DFT results

Sn5O6 [P2_1/c, No. 14], +3.6% uniaxial strain parallel to [001]; rev-vdW-DF2; a 13.71 Å; length of lattice vector b 4.798 Å; c 6.055 Å; density ρ 5.761 g/cm^3; average nearest-neighbour interatomic distance 2.100 Å; smallest first-neighbour distance of oxygen 2.094 Å
Ba2CaOsO6 [Fm-3m], +1% biaxial strain in the (111) plane; GGA-PBEsol (remark: not the ground state); a 8.352 Å; density ρ 6.853 g/cm^3; average nearest-neighbour interatomic distance 2.156 Å; smallest first-neighbour distance of barium 2.912 Å; maximum first-shell Ba–neighbour separation r_max 2.976 Å; strain component in the direction normal to (111) -0.931 %; vs lab value: unstrained Ba2CaOsO6 (B-site ordered cubic double perovskite, Fm-3m): a = 8.346 Å (powder, 3.5 K, Rietveld refinement)